Simulation summary

orthorhombic Co3Ti2GeSi3 in Amm2, no. 38 by MACE-MPA-0 (machine-learned potential) → VRH shear modulus G 36.68 GPa, Young's modulus E in the Hill approximation 102.2 GPa, Poisson's ratio (Voigt–Reuss–Hill average) 0.393, polycrystalline longitudinal sound velocity 5.878 km s⁻¹, v_t (polycrystal) 2.465 km s⁻¹, elastic-constant Debye temperature T_D 351.9 K
triclinic ZnCdMg2O4 in P1, no. 1, V_Zn[0] (site 1 of 2), pure-element reservoirs, 32-atom supercell by DFT (LDA) (remark: doubtful: it includes the strain energy of another functional's geometry) → formation enthalpy 6.72 eV
tiemannite (HgSe) by WC → VRH shear modulus G 10.90 GPa, Young's modulus E in the Hill approximation 30.66 GPa, elastic constant C11 62.24 GPa, elastic constant C44 17.14 GPa, v_t (polycrystal) 1.174 km s⁻¹, elastic-constant Debye temperature T_D 128.4 K [expt.: shear modulus = 14.8 GPa (isotropic average of measured elastic constants), C11 = 62.2 GPa (ultrasonic wave velocities), C44 = 22 GPa (at 300 K, by pulse-echo sound-velocity measurements), Debye temperature = 151 K (zincblende, from elastic constants, low-temperature limit)]
PbSnBr6 in R3, sheet, 2 layers by DFT-PBE (remark: doubtful) → electron affinity 5.32 eV
tetragonal GeSi3O8 in P-4, no. 81, B_Si (site 2 of 2), sublattice concentration 1/6 by DFT-PBEsol → length of lattice vector a 4.854 Å, c-axis length 7.403 Å, doped-site bond distance d_avg, averaged over the 4 nearest neighbours 1.461 Å, atomic volume change ΔΩ/Ω_0 -5.019 %
CrVBr5Cl, two-dimensional (2D) nanosheet by DFT-PBE → calculated E_g 0.18 eV
cubic PbLi3 in Fm-3m, no. 225, Li_Pb[0], Pb-rich case, periodic cell with 32 atoms by PET-OMAD-S (machine-learned potential) → formation enthalpy 1.44 eV
rhombohedral Al2GaInO6 in R3, no. 146, Pb_Al (site 2 of 2), sublattice concentration 1/8 by DFT-PBEsol → substitution energy E_sub 6.87 eV